DFT results

Calculations on intermetallic Rh$_{2}$PdGa [I4/mmm] with optB88-vdW (remark: doubtful: it includes the strain energy of another functional's geometry) yield a heat of formation of -0.2 eV/atom.

Calculations on SrCaMgTeO$_{6}$ [Cm] with r2SCAN (remark: doubtful) yield a hole effective mass (harmonic mean over directions) of 1.830 m₀.

Calculations on the zirconium nitride Zr$_{3}$N$_{2}$ [R-3m] (-1.2% [1-100] uniaxial strain) with r2SCAN (remark: without LO-TO splitting) yield an ω$_{max}$(Γ) of 489 cm⁻¹.

Calculations on the rubidium potassium sodium phosphide RbKNaP [F-43m] with MACE-MPA-0 (machine-learned potential) yield a cell volume per atom of 28 Å^3/atom.

With GLLB-SC, we obtain for N [Cmcm] (-1.5% uniaxial strain along [010]) a computed lowest direct bandgap of 11.36 eV. Experimentally, N2 (Pa-3) has an optical gap of 8.5 eV (film, 6 K, VUV absorption).

Calculations on HgZn3Se3Te [Pmm2] with PBEsol yield an electron effective mass m* of 0.04 m₀.

Calculations on VPd5Zn [P4/mmm] with TPSS yield a heat of formation of -0.2 eV/atom.

With optB88-vdW, we obtain for intermetallic TaPd$_{2}$ [Immm] a lowest q = 0 optical phonon frequency ν$_{opt}$ (minus sign if imaginary) of 114.7 cm⁻¹.

Calculations on the strontium scandium oxide SrSc$_{2}$O$_{4}$ [Pnma] with rMS-RPBEl yield a computed bandgap of 3.9 eV.

Calculations on intermetallic Sc$_{2}$RhZn [P4/mmm] with SCAN (remark: doubtful: it includes the strain energy of another functional's geometry) yield a heat of formation of -0.8 eV/atom.

With r2SCAN, we obtain for InAl$_{2}$P$_{2}$As [Imm2] a unit-cell edge length a of 4.000 angstrom, a b of 12.06 angstrom, a lattice constant c of 5.675 angstrom, a crystallographic density D$_{x}$ of 3.708 g/cm^3 and a mean distance to the closest neighbouring atom of 2.414 angstrom.

Calculations on Sn$_{2}$ZrS$_{4}$Se$_{2}$ [P3m1] with LDA yield an electron effective mass m* of 0.50 m₀.

Calculations on MgPtAgIn [F-43m] with WC yield a density of states N(E) averaged over approximately E$_{F}$ ± 0.2 eV of 0.295 states/eV per atom and a mean Fermi speed of 11.53 10⁵ m/s.

With LDA, we obtain for Rb2AuAgSe2 [C2/m] (remark: doubtful: it includes the strain energy of another functional's geometry) a heat of formation of -0.6 eV/atom.

Calculations on TiGeSi$_{2}$O$_{8}$ [Immm] (+1.6% equibiaxial strain in (001), other strain components zero) with DSH yield a computed bandgap of 4.9 eV.

With HSE06, we obtain for the gold arsenide AuAs [Cmcm] (fixed AuSb cell) (remark: doubtful: it relaxed to a cell whose proportions differ from the given one's by over 8%) a computed bandgap of 0.0 eV.